{"formula": "orthorhombic ZnGeN2", "sg": "Pna21", "case": "+2% uniaxial strain along [001]", "experiment": "ZnGeN2 (Pna21): a = 5.467, b = 6.446, c = 5.191 Å (powder XRD, on the paper's own axes)", "xc": "r2SCAN", "lattice parameter along the a axis [Å]": 5.433, "b-axis lattice constant [Å]": 6.407, "c lattice constant [Å]": 5.297, "theoretical density [g/cm3]": 5.980, "nearest-neighbor distance averaged over all atoms [Å]": 1.905, "minimum first-shell distance around Ge [Å]": 1.860}
{"formula": "tantalum nickel boride TaNi2B4", "sg": "Immm", "xc": "r2SCAN", "lattice parameter along the a axis [Å]": 3.028, "b-axis lattice constant [Å]": 3.181, "c lattice constant [Å]": 12.46, "theoretical density [g/cm3]": 9.451, "nearest-neighbor distance averaged over all atoms [Å]": 1.938, "minimum first-shell distance around B [Å]": 1.763}
{"formula": "La3TaS7", "sg": "Cmcm", "case": "+1% biaxial strain in the (001) plane", "xc": "HSE06", "lattice parameter along the a axis [Å]": 13.57, "b-axis lattice constant [Å]": 8.717, "c lattice constant [Å]": 9.112, "theoretical density [g/cm3]": 5.067, "nearest-neighbor distance averaged over all atoms [Å]": 2.605, "minimum first-shell distance around S [Å]": 2.418}
{"formula": "UCoAl", "sg": "P-62m", "case": "+0.75% biaxial strain in the (0001) plane", "experiment": "unstrained UCoAl (P-62m): a = 6.686, c = 3.966 Å", "xc": "PBEsol", "lattice parameter along the a axis [Å]": 6.489, "c lattice constant [Å]": 3.956, "theoretical density [g/cm3]": 11.19, "nearest-neighbor distance averaged over all atoms [Å]": 2.595, "minimum first-shell distance around Al [Å]": 2.501, "distance from aluminum to the furthest atom in its first coordination sphere [Å]": 3.105}
{"formula": "TaCoNi2 intermetallic", "sg": "Amm2", "xc": "r2SCAN", "lattice parameter along the a axis [Å]": 4.149, "b-axis lattice constant [Å]": 5.185, "c lattice constant [Å]": 8.816, "theoretical density [g/cm3]": 12.51, "nearest-neighbor distance averaged over all atoms [Å]": 2.481, "shortest Ni–X distance (X any atom) [Å]": 2.460}
{"formula": "ZrPt7 intermetallic", "sg": "Fm-3m", "case": "under uniaxial strain of +1.5% in the [111] direction", "xc": "r2SCAN", "lattice parameter along the a axis [Å]": 7.989, "theoretical density [g/cm3]": 18.98, "nearest-neighbor distance averaged over all atoms [Å]": 2.806, "minimum first-shell distance around Pt [Å]": 2.806, "distance from platinum to the furthest atom in its first coordination sphere [Å]": 2.843, "average transverse strain [%]": -0.481}
{"formula": "NbW2AgAl5 intermetallic", "sg": "C2", "case": "biaxial ε∥ = +0.5%, (100) plane", "xc": "r2SCAN", "lattice parameter along the a axis [Å]": 4.466, "b-axis lattice constant [Å]": 9.905, "c lattice constant [Å]": 6.901, "theoretical density [g/cm3]": 8.109, "nearest-neighbor distance averaged over all atoms [Å]": 2.628, "minimum first-shell distance around Ag [Å]": 2.473}
{"formula": "Hf2SnS2Se4", "sg": "P3m1", "case": "at a pressure of 2 GPa", "xc": "HSE06+D3", "lattice parameter along the a axis [Å]": 3.681, "c lattice constant [Å]": 17.78, "theoretical density [g/cm3]": 6.811, "nearest-neighbor distance averaged over all atoms [Å]": 2.602, "minimum first-shell distance around Hf [Å]": 2.531, "distance from hafnium to the furthest atom in its first coordination sphere [Å]": 2.653}
{"formula": "chlorogermane (GeH3Cl)", "sg": "Cmc21", "case": "biaxial ε∥ = +1%, (001) plane", "xc": "HSE06+D3", "lattice parameter along the a axis [Å]": 7.304, "b-axis lattice constant [Å]": 5.652, "c lattice constant [Å]": 8.341, "theoretical density [g/cm3]": 2.143, "nearest-neighbor distance averaged over all atoms [Å]": 1.652, "minimum first-shell distance around H [Å]": 1.515}
{"formula": "Ga2Al8P4Sb5As", "sg": "C2", "case": "+2% biaxial strain in the (001) plane", "xc": "HSE06", "lattice parameter along the a axis [Å]": 5.942, "b-axis lattice constant [Å]": 29.82, "c lattice constant [Å]": 5.715, "theoretical density [g/cm3]": 3.814, "nearest-neighbor distance averaged over all atoms [Å]": 2.497, "minimum first-shell distance around Ga [Å]": 2.454}
{"formula": "Sr2Cu3O5", "sg": "Cmmm", "experiment": "a = 3.929 Å (290 K, powder X-ray diffraction, on the paper's own axes)", "xc": "r2SCAN", "lattice parameter along the a axis [Å]": 3.915, "b-axis lattice constant [Å]": 19.33, "c lattice constant [Å]": 3.473, "theoretical density [g/cm3]": 5.634, "nearest-neighbor distance averaged over all atoms [Å]": 2.047, "minimum first-shell distance around Sr [Å]": 2.615}
{"formula": "Ti3Sn", "sg": "Pm-3m", "experiment": "Ti3Sn (P63/mmc): density 6 g/cm³", "xc": "r2SCAN", "lattice parameter along the a axis [Å]": 4.154, "theoretical density [g/cm3]": 6.075, "nearest-neighbor distance averaged over all atoms [Å]": 2.938, "minimum first-shell distance around Ti [Å]": 2.938, "distance from titanium to the furthest atom in its first coordination sphere [Å]": 2.938}
{"formula": "TiPdAu6", "sg": "C2/m", "case": "-2% uniaxial strain along [100]", "xc": "r2SCAN", "lattice parameter along the a axis [Å]": 8.810, "b-axis lattice constant [Å]": 4.147, "c lattice constant [Å]": 8.360, "theoretical density [g/cm3]": 16.44, "nearest-neighbor distance averaged over all atoms [Å]": 2.826, "minimum first-shell distance around Ti [Å]": 2.833}
{"formula": "MoVPt2Se8", "sg": "P2", "xc": "r2SCAN+rVV10", "remark": "doubtful", "lattice parameter along the a axis [Å]": 5.985, "b-axis lattice constant [Å]": 6.948, "c lattice constant [Å]": 6.231, "theoretical density [g/cm3]": 7.490, "nearest-neighbor distance averaged over all atoms [Å]": 2.466, "angle between the a and c axes of the conventional cell [degrees]": 90.14}
{"formula": "N-niobium pentoxide", "case": "biaxial ε∥ = -1.2%, (001) plane", "experiment": "unstrained Nb2O5 (phase not stated): density 4.47 g/cm³ (theoretical (fully dense))", "xc": "HSE06", "lattice parameter along the a axis [Å]": 28.31, "b-axis lattice constant [Å]": 3.739, "c lattice constant [Å]": 17.66, "theoretical density [g/cm3]": 4.591, "nearest-neighbor distance averaged over all atoms [Å]": 1.839, "minimum first-shell distance around O [Å]": 1.734}
{"formula": "Sr3Sc2O5Te", "sg": "P4/mmm", "xc": "HSE06", "lattice parameter along the a axis [Å]": 4.130, "c lattice constant [Å]": 11.20, "theoretical density [g/cm3]": 4.873, "nearest-neighbor distance averaged over all atoms [Å]": 2.338}
{"formula": "Ca2N2S", "sg": "C2/c", "xc": "r2SCAN", "lattice parameter along the a axis [Å]": 13.74, "b-axis lattice constant [Å]": 3.925, "c lattice constant [Å]": 6.746, "theoretical density [g/cm3]": 2.663, "nearest-neighbor distance averaged over all atoms [Å]": 1.998, "angle between the a and c axes of the conventional cell [degrees]": 106.0}
{"formula": "titanium monosilicide (TiSi)", "sg": "Cmmm", "experiment": "TiSi (FeB type, Pnma): density 4.34 g/cm³", "xc": "r2SCAN", "lattice parameter along the a axis [Å]": 3.636, "b-axis lattice constant [Å]": 4.179, "c lattice constant [Å]": 3.798, "theoretical density [g/cm3]": 4.370, "nearest-neighbor distance averaged over all atoms [Å]": 2.629}
{"formula": "Ga2Al4N3As3", "sg": "Cm", "case": "under uniaxial strain of +2% in the [010] direction", "xc": "r2SCAN", "lattice parameter along the a axis [Å]": 18.50, "b-axis lattice constant [Å]": 3.604, "c lattice constant [Å]": 6.117, "theoretical density [g/cm3]": 4.411, "nearest-neighbor distance averaged over all atoms [Å]": 2.063, "minimum first-shell distance around As [Å]": 2.307}
{"formula": "potassium rhodium selenide KRhSe2", "sg": "R-3m", "xc": "HSE06", "lattice parameter along the a axis [Å]": 3.828, "c lattice constant [Å]": 21.50, "theoretical density [g/cm3]": 5.475, "nearest-neighbor distance averaged over all atoms [Å]": 2.700, "minimum first-shell distance around Se [Å]": 2.518, "distance from selenium to the furthest atom in its first coordination sphere [Å]": 2.518}
{"formula": "molybdenum germanide Mo5Ge3", "sg": "I4/mcm", "case": "under uniaxial strain of -2.25% in the [110] direction", "experiment": "unstrained Mo5Ge3 (W5Si3 type, I4/mcm): a = 9.837, c = 4.973 Å", "xc": "r2SCAN", "lattice parameter along the a axis [Å]": 9.775, "c lattice constant [Å]": 4.989, "theoretical density [g/cm3]": 9.727, "nearest-neighbor distance averaged over all atoms [Å]": 2.544, "minimum first-shell distance around Ge [Å]": 2.494, "distance from germanium to the furthest atom in its first coordination sphere [Å]": 2.841}
{"formula": "TiVRh intermetallic", "sg": "P2/c", "case": "biaxial ε∥ = +1.5%, (001) plane", "xc": "r2SCAN", "lattice parameter along the a axis [Å]": 6.142, "b-axis lattice constant [Å]": 6.291, "c lattice constant [Å]": 9.562, "theoretical density [g/cm3]": 7.663, "nearest-neighbor distance averaged over all atoms [Å]": 2.549, "minimum first-shell distance around V [Å]": 2.514}
{"formula": "WMoRuCo5 intermetallic", "sg": "Amm2", "xc": "r2SCAN", "lattice parameter along the a axis [Å]": 4.103, "b-axis lattice constant [Å]": 5.130, "c lattice constant [Å]": 8.909, "theoretical density [g/cm3]": 11.96, "nearest-neighbor distance averaged over all atoms [Å]": 2.498}
{"formula": "RbBrCl2", "sg": "R-3m", "case": "biaxial ε∥ = -2%, (0001) plane", "xc": "HSE06", "lattice parameter along the a axis [Å]": 6.052, "c lattice constant [Å]": 11.79, "theoretical density [g/cm3]": 3.146, "nearest-neighbor distance averaged over all atoms [Å]": 2.665, "minimum first-shell distance around Br [Å]": 2.382, "distance from bromine to the furthest atom in its first coordination sphere [Å]": 2.382}
{"formula": "Fe14CoNi intermetallic", "sg": "I4/mmm", "xc": "PBEsol", "lattice parameter along the a axis [Å]": 5.598, "c lattice constant [Å]": 11.22, "theoretical density [g/cm3]": 8.499, "nearest-neighbor distance averaged over all atoms [Å]": 2.420, "minimum first-shell distance around Ni [Å]": 2.439, "distance from nickel to the furthest atom in its first coordination sphere [Å]": 2.439}
{"formula": "tungsten digermanide (WGe2)", "sg": "I4/mmm", "case": "biaxial ε∥ = -2.4%, (110) plane", "experiment": "WGe2 (MoSi2 type, I4/mmm): a = 3.32, c = 8.192 Å (Ge-rich limit of homogeneity range, quenched from 77 kbar synthesis, X-ray powder diffraction); unstrained WGe2 (MoSi2 type, I4/mmm): density 12.1 g/cm³ (X-ray density, Ge-rich limit of homogeneity range, X-ray powder diffraction)", "xc": "r2SCAN", "lattice parameter along the a axis [Å]": 3.298, "c lattice constant [Å]": 7.985, "theoretical density [g/cm3]": 12.60, "nearest-neighbor distance averaged over all atoms [Å]": 2.619, "minimum first-shell distance around Ge [Å]": 2.609, "distance from germanium to the furthest atom in its first coordination sphere [Å]": 2.744}
{"formula": "Nb4Au", "sg": "Fmmm", "case": "-2.4% uniaxial strain along [001]", "xc": "r2SCAN", "lattice parameter along the a axis [Å]": 3.472, "b-axis lattice constant [Å]": 4.452, "c lattice constant [Å]": 22.86, "theoretical density [g/cm3]": 10.69, "nearest-neighbor distance averaged over all atoms [Å]": 2.823, "minimum first-shell distance around Au [Å]": 2.823}
{"formula": "2H beta-CuCNS", "experiment": "a = 3.85, c = 10.938 Å; CuCNS (phase not stated): density 2843 kg/m³ (298 K)", "xc": "HSE06", "lattice parameter along the a axis [Å]": 3.888, "c lattice constant [Å]": 10.94, "theoretical density [g/cm3]": 2.819, "nearest-neighbor distance averaged over all atoms [Å]": 1.476, "minimum first-shell distance around S [Å]": 1.656, "distance from sulfur to the furthest atom in its first coordination sphere [Å]": 1.656}
{"formula": "TaRhCoZn", "sg": "F-43m", "xc": "PBEsol", "lattice parameter along the a axis [Å]": 6.002, "theoretical density [g/cm3]": 12.54, "nearest-neighbor distance averaged over all atoms [Å]": 2.599, "minimum first-shell distance around Rh [Å]": 2.599, "distance from rhodium to the furthest atom in its first coordination sphere [Å]": 2.599}
{"formula": "lanthanum cerium copper silicide LaCeCu2Si2", "sg": "P-6m2", "xc": "PBEsol", "lattice parameter along the a axis [Å]": 4.157, "c lattice constant [Å]": 15.96, "theoretical density [g/cm3]": 6.427, "nearest-neighbor distance averaged over all atoms [Å]": 2.632}
{"formula": "C10H16N2O2", "sg": "P-1", "experiment": "a = 5.706, b = 6.76, c = 7.077 Å (single crystal, 150 K, single-crystal X-ray diffraction, on the paper's own axes)", "xc": "r2SCAN+D3(BJ)", "lattice parameter along the a axis [Å]": 5.534, "b-axis lattice constant [Å]": 6.748, "c lattice constant [Å]": 7.065, "theoretical density [g/cm3]": 1.368, "nearest-neighbor distance averaged over all atoms [Å]": 1.089, "minimum first-shell distance around C [Å]": 1.083}
{"formula": "CaRhSe3", "sg": "Cmcm", "case": "+2% biaxial strain in the (001) plane", "xc": "r2SCAN", "lattice parameter along the a axis [Å]": 3.851, "b-axis lattice constant [Å]": 11.90, "c lattice constant [Å]": 9.380, "theoretical density [g/cm3]": 5.869, "nearest-neighbor distance averaged over all atoms [Å]": 2.610, "minimum first-shell distance around Rh [Å]": 2.483}